Calculated properties

Crystal & Space group & System & Theory & Cell volume per atom [Å³/atom] & lab value \\
\hline
Ba$_{3}$CaTe$_{4}$ & Cmmm & +2% isotropic strain within the (001) plane & optB88-vdW & 41.9 & - \\
GaN$_{3}$Zr$_{4}$ & Pm$\bar{3}$m & - & r²SCAN & 14.1 & - \\
P$_{3}$Rh$_{4}$Sr & P4/mmm & - & LDA & 15.9 & - \\
GaK$_{3}$O$_{8}$P$_{2}$ & C2/m & - & PBEsol & 13.1 & - \\
Ru$_{2}$SiZr & Fm$\bar{3}$m & -2% [001] uniaxial strain & BLYP & 15.6 & - \\
AsBiK$_{2}$Li$_{4}$ & Pmm2 & - & r²SCAN & 26.2 & - \\
GeSc$_{2}$Te & P6$_{3}$/mmc & +1.2% [11$\bar{2}$0] uniaxial strain & PBEsol & 22.6 & - \\
Si & Ia-3 & at 3 GPa & B3PW91 & 17.7 & Si (Ia-3) at ambient pressure: volume 18.26 Å³/atom (diffraction) \\
rhombohedral BiFeO3 & R3c & -1% biaxial strain in the (0001) plane & r²SCAN & 12.3 & unstrained BiFeO3 (R3c): volume 12.47 Å³/atom (295 K, diffraction) \\
SnPbGe3Si3 & Pm & - & PBEsol & 25.0 & - \\
Al$_{3}$InN$_{5}$Sc & R3m & - & r²SCAN & 12.2 & - \\
In$_{3}$Ni$_{2}$ & Immm & - & r²SCAN & 18.1 & In3Ni2 (P-3m1): volume 17.65 Å³/atom (diffraction) \\
AlGeSb & R$\bar{3}$m & - & SG4 & 27.3 & - \\
BeSe & P4/nmm & -1% uniaxial strain along [100] & LDA & 17.5 & - \\
CGe$_{2}$Si$_{2}$Zr & Imm2 & - & PBEsol & 18.4 & - \\
LaNbO$_{6}$Sr$_{2}$ & Fm$\bar{3}$m & - & HSE06 & 15.8 & - \\
Au$_{2}$GaTa & Cmmm & - & r²SCAN & 17.1 & - \\
ilmenite-type GeO$_{3}$Zn & R$\bar{3}$ & - & r2SCAN+rVV10 & 9.8 & - \\
Al2PTaO8 & Cmmm & - & SevenNet-l3i5 (machine-learned potential) & 9.4 & - \\
Si$_{3}$Sn & Pmmn & -0.75% isotropic strain within the (010) plane & HSE06 & 23.1 & - \\
Ag$_{2}$MgPd$_{3}$ & P$\bar{3}$m1 & - & EAM (force field) & 16.7 & - \\
Cs$_{2}$F$_{6}$Ti & Fm$\bar{3}$m & - & LDA & 18.2 & Cs2F6Ti (P-3m1): volume 18.59 Å³/atom (295 K, diffraction) \\
BaCdOSe & P6$_{3}$mc & +1.5% isotropic strain within the (0001) plane & r2SCAN+D4 & 25.5 & - \\
MgO$_{4}$Te & I$\bar{4}$ & - & PBEsol & 21.7 & - \\